Simulation summary

With DFT-PBE, we obtain for Ti3O2 (Cmmm) a net magnetization of 0.0 μB/atom.
Calculations on FePtGe2 (C2/m) with DFT (r2SCAN) yield a net magnetization of 0.0 μB/atom.
With DFT-PBE, we obtain for GdPt (Pnma) a net magnetization of 0.0 μB/atom. As measured, it has a saturation moment per atom of 3.35 μB (polycrystal, 4.2 K, spontaneous magnetization).
Calculations on MgAuScS3 (R3m) with r²SCAN+rVV10 yield a net magnetization of 0.0 μB/atom.
Calculations on RbCu3O2 (C2/c) with DFT-PBEsol yield a net magnetization of 0.0 μB/atom.
With DFT (r2SCAN), we obtain for Yb2SnF6 (R-3m) a net magnetization of 0.0 μB/atom.
With DFT (r2SCAN), we obtain for Cu3FeSnS5 (C222) a net magnetization of 0.0 μB/atom.
Calculations on AgMn3O6 (P2/m) with r²SCAN+U yield a net magnetization of 1.0 μB/atom.
Calculations on RaHfF6 (R-3m) with r²SCAN+rVV10 yield a net magnetization of 0.0 μB/atom.
With r²SCAN+U+rVV10, we obtain for Tl2MnF5·H2O (Cmcm) a net magnetization of 0.0 μB/atom.
Calculations on TlCa2IrO6 (C2/m) with DFT (r2SCAN) yield a net magnetization of 0.0 μB/atom.
Calculations on K2AgMnCl6 (P21/c) with DFT-PBE yield a net magnetization of 0.4 μB/atom.
Calculations on Ba3MnFe2O9 (P63mc) with hybrid DFT (HSE06) yield a net magnetization of 0.3 μB/atom.
Calculations on LiV2I6 (Fdd2) with r²SCAN+rVV10 yield a net magnetization of 0.6 μB/atom.
With r²SCAN+rVV10, we obtain for FePSe3 (P-1) a net magnetization of 0.0 μB/atom.
With r²SCAN+D4, we obtain for (C2N4Cl2)(Cl2) (P-1) a net magnetization of 0.0 μB/atom.
With DFT (r2SCAN), we obtain for TiNi4P2 (P42/mnm) a net magnetization of 0.1 μB/atom.
Calculations on CaY3H6 (P-3m1) with DFT-PBE yield a net magnetization of 0.0 μB/atom.
Calculations on LiInSi2O6 (C2/c) with hybrid DFT (HSE06) yield a net magnetization of 0.0 μB/atom.
Calculations on Hf2MnCu (P4/mmm) with DFT (r2SCAN) yield a net magnetization of 0.5 μB/atom.
Calculations on MgCdAs4 (F222) with DFT (r2SCAN) yield a net magnetization of 0.0 μB/atom.
Calculations on ReO2 (P42/mnm) with DFT (r2SCAN) yield a net magnetization of 0.0 μB/atom.
With DFT (r2SCAN), we obtain for LiCoPdF6 (C2/m) (remark: the magnetic order is undecided) a net magnetization of 0.0 μB/atom.
With DFT-PBE, we obtain for Y3Cu3Sb4 (I-43d) a net magnetization of 0.0 μB/atom.
Calculations on K4S3 (R-3m) with r²SCAN+rVV10 yield a net magnetization of 0.0 μB/atom.
Calculations on SrMg2As2 (P-3m1) with DFT-PBE yield a net magnetization of 0.0 μB/atom.
With DFT (r2SCAN), we obtain for CdSn2 (P6/mmm) a net magnetization of 0.0 μB/atom.
Calculations on silver thioantimonite (R3) with DFT (r2SCAN) yield a net magnetization of 0.0 μB/atom.
Calculations on A15 Mo3Os (Pm-3n) with DFT (r2SCAN) yield a net magnetization of 0.0 μB/atom.
With DFT (r2SCAN), we obtain for NaPr2OsO6 (P21/c) (remark: 4f moments left out) a net magnetization of 0.0 μB/atom.
With optB86b-vdW, we obtain for LiOH·H2O (Pmn21) a net magnetization of 0.0 μB/atom.
With r²SCAN+rVV10, we obtain for NaLuSe2 (R-3m) a net magnetization of 0.0 μB/atom.